Computed values

- rhombohedral Mn3WO6 (R3): r2SCAN+rVV10 largest spin moment on one atom 4.374 μB [expt.: ordered moment 4.2 μB (Ni3TeO6-type, for Mn, 5 K, neutron powder diffraction)]
- monoclinic Hf6ZrN7 (C2/m): PBE volume 11.7 Å³ per atom
- Al4Se3S (P3m1): PBE+D3(BJ) calculated band gap 1.13 eV
- rhombohedral ordered MnS0.5Te0.5 (R-3m), +2.4% [0001] uniaxial strain: PET-OMat-S (machine-learned potential) energy relative to the unstrained cell 3.497 meV/atom, uniaxial stress, positive in tension 2.389 GPa
- AlPS4 (P-42c), +2.4% biaxial strain in the (001) plane: GW (G₀W₀@PBE) calculated band gap 4.05 eV
- TaW2N3 (I4/mmm), on the lattice of TaNb2N3: r2SCAN density of states within about 0.2 eV of the Fermi level 0.589 states/eV per atom
- β-PdH: r2SCAN lattice constant a 4.107 Å, density 10.30 g/cm³, mean distance to the nearest neighbour 2.053 Å, shortest distance from Pd to its first shell of neighbours 2.053 Å, longest distance from Pd to its first shell of neighbours 2.053 Å [expt.: a = 4.02 Å (diffraction)]
- alpha-Ti (P63/mmc), +0.75% [0001] uniaxial strain: PBE (remark: without LO-TO splitting) highest zone-center phonon frequency 174 cm⁻¹
- NaYF4 (R-3m), at 7.5 GPa: LDA volume 11.7 Å³ per atom
- trigonal Zr4Al2CN (P-3m1), -4.5% [11-20] uniaxial strain: PET-OMat-S (machine-learned potential) energy relative to the unstrained cell 23.53 meV/atom, uniaxial stress, positive in tension -10.10 GPa
- hexagonal CdS, biaxial ε_∥ = +2%, (0001) plane: MACE-MPA-0 (machine-learned potential) volume 26.9 Å³ per atom [expt.: unstrained CdS (P63mc): volume 25.12 Å³/atom (diffraction)]
- monoclinic Pb3Se2Te (C2/c), biaxial ε_∥ = -0.8%, (100) plane: MACE-MPA-0 (machine-learned potential) energy relative to the unstrained cell 0.712 meV/atom, mean in-plane stress, positive in tension -0.448 GPa